BEEF-vdW run on anti-K2NiF4-type Ca₄Sb₂O, compare: elements finished: formation energy in BEEF-vdW = -1.657 eV per atom, spread of the formation energy over BEEF-vdW's ensemble = 0.192 eV per atom
DFT-r2SCAN run on orthorhombic CeCo₂Al₆ (space group Pmma, #51) finished: formation energy = -0.30 eV per atom
r²SCAN+D4 run on trigonal TaTeSe (space group P3m1, #156) finished: volume = 25.0 Å³ per atom
DFT-PBE run on orthorhombic VCrB₃ (space group Cmcm, #63) finished: volume = 8.0 Å³ per atom
DFT-r2SCAN run on tetragonal Rb₂CrH₄ (space group P4/mmm, #123) finished: formation energy = -0.16 eV per atom
DFT-r2SCAN run on Mn2Co3Ge (space group Immm) finished: volume = 11.5 Å³ per atom
r²SCAN with independent particles and G0W0's gap, at long wavelengths run on Ba3SiO5 (space group I4/mcm), gap: G0W0, wavelength: 589, thickness: 500 finished: long-wave refractive index by independent particles = 1.81, long-wave birefringence by independent particles = 0.008
DFT-PBE run on hexagonal Ca₇Pt₃ (space group P6₃mc, #186) finished: volume = 28.9 Å³ per atom
r²SCAN+rVV10 run on monoclinic thorium selenite (space group C2/m, #12) finished: magnetic moment = 0.00 μB per atom
r²SCAN+D4 run on monoclinic PHF₂ (space group Cm, #8) finished: formation energy = -1.53 eV per atom
DFT-r2SCAN run on hexagonal MgMn₂ (space group P6₃/mmc, #194) finished: volume = 16.9 Å³ per atom
DFT-r2SCAN run on tetragonal LiMgGa₂ (space group I4/mmm, #139) finished: formation energy = -0.23 eV per atom
DFT-PBE run on hexagonal HfBe₂ (space group P6/mmm, #191) finished: volume = 13.1 Å³ per atom
r²SCAN+U run on rhombohedral CsCrO₂ (space group R3̄m, #166) finished: volume = 14.6 Å³ per atom
DFT-r2SCAN run on orthorhombic NaCuTiS₃ (space group Cmcm, #63) finished: density = 3.53 g/cm³, energy above competing phases = 24 meV/atom, cohesive energy = 4.31 eV/atom, states at Fermi level = 0.06 per eV per atom
DFT-r2SCAN run on monoclinic Cs₂TaSbO₆ (space group C2/m, #12) finished: magnetic moment = 0.00 μB per atom
DFT-r2SCAN run on orthorhombic K₃CuTe₂O₉ (space group Cmcm, #63) finished: largest atomic moment = 0.96 μB, magnetisation = 0.12 T, size of the spin polarisation at Fermi level = 97 %, lead of parallel spins over the best other order = 14 meV per magnetic atom
DFT-r2SCAN run on orthorhombic Sr₃PtN₂ (space group Pnma, #62) finished: calculated band gap = 0.00 eV
r²SCAN+U run on trigonal Lu₂CoGaO₆ (space group P31m, #157) finished: density = 8.12 g/cm³, energy above competing phases = 44 meV/atom, states at Fermi level = 0.01 per eV per atom
HSEsol run on orthorhombic Rb₂Pd₃Se₄ (space group Fmmm, #69) finished: magnetic moment = 0.00 μB per atom
DFT-r2SCAN run on hexagonal AuVS₂ (space group P6₃/mmc, #194) finished: volume = 17.2 Å³ per atom; vs expt.: volume = 16.49 Å³/atom (diffraction)
r²SCAN+rVV10 run on Tl4TiSe4 (space group P21/c) finished: formation energy = -0.76 eV per atom
DFT-r2SCAN run on tetragonal Rb₄CoS₄ (space group P4̄2₁c, #114) finished: volume = 32.6 Å³ per atom
DFT-r2SCAN run on cubic Gd₃Cu₃Sb₄ (space group I4̄3d, #220) finished: density = 8.59 g/cm³, energy above competing phases = -2 meV/atom, cohesive energy = 4.22 eV/atom
r²SCAN+rVV10 run on TiTa2S6 (space group P-31m) finished: volume = 19.4 Å³ per atom
DFT-HSE06 run on tetragonal YbBiO₄ (space group I4₁/a, #88) finished: calculated least direct gap = 2.51 eV, density = 9.68 g/cm³
DFT-r2SCAN run on tetragonal GdAg₂Cd₄ (space group I4/mmm, #139) finished: largest atomic moment = 7.22 μB, magnetisation = 0.00 T, size of the spin polarisation at Fermi level = 0.0 %, lead of parallel spins over the best other order = -10 meV per magnetic atom
r²SCAN+rVV10 run on rhombohedral RbSmTe₂ (space group R3̄m, #166) finished: density = 5.34 g/cm³, energy above competing phases = -149 meV/atom
DFT-PBEsol run on cubic Li₉Mg₇N₈ (space group F4̄3m, #216) finished: magnetic moment = 0.00 μB per atom
DFT-r2SCAN run on cubic Nb₄H₅ (space group P4̄3m, #215) finished: volume = 9.9 Å³ per atom
DFT-r2SCAN run on RbCuMgS2 (space group I-4m2) finished: calculated band gap = 2.13 eV
DFT-PBE run on cubic TlIn₃Cl₄ (space group Pm3̄m, #221) finished: density = 4.21 g/cm³, energy above competing phases = 20 meV/atom, cohesive energy = 2.73 eV/atom